DFT results

CaScAg2 (Fm-3m); GGA-PBE; mean atomic volume: 23 Å³/atom
AgSnF7 (silver tin fluoride) (P-1); r²SCAN+rVV10; mean atomic volume: 14 Å³/atom
CaThSc2Si2 (calcium thorium scandium silicide) (P4/nmm); r²SCAN; mean atomic volume: 24 Å³/atom
double perovskite Sr2YNbO6; r²SCAN; mean atomic volume: 14 Å³/atom; vs observed: volume = 14.05 Å³/atom (293 K, diffraction)
IrSnSb (P2/m); r²SCAN; mean atomic volume: 23 Å³/atom
Na2ThP2 (sodium thorium phosphide) (P-3m1); r²SCAN; mean atomic volume: 25 Å³/atom
YTaC2 (yttrium tantalum carbide) (R-3m); r²SCAN; mean atomic volume: 13 Å³/atom
TlAcI (thallium actinium iodide) (P-3m1); vdW-DF-cx; mean atomic volume: 39 Å³/atom
double perovskite Cs2NaYCl6; r²SCAN+rVV10; mean atomic volume: 30 Å³/atom; vs observed: volume = 30.97 Å³/atom (diffraction)
Th3P4-type Pa3As4; GGA-PBE; mean atomic volume: 22 Å³/atom
perovskite CsCaH3 (Pm-3m); r²SCAN; mean atomic volume: 20 Å³/atom
TaON (Pnma); r²SCAN; mean atomic volume: 9 Å³/atom; vs observed: TaON (P21/c): volume = 10.76 Å³/atom (diffraction)
TbPdGa2 (Cmcm); r²SCAN; mean atomic volume: 18 Å³/atom
cubic Cs3AlF6 (Fm-3m); r²SCAN; mean atomic volume: 20 Å³/atom; vs observed: volume = 20.26 Å³/atom (diffraction)
K2Zr11NbTe8 (potassium zirconium niobium telluride) (Cmmm); r²SCAN; mean atomic volume: 29 Å³/atom
Ba2PdO3 (barium palladium oxide) (Immm); r²SCAN; mean atomic volume: 18 Å³/atom; vs observed: volume = 17.39 Å³/atom (diffraction)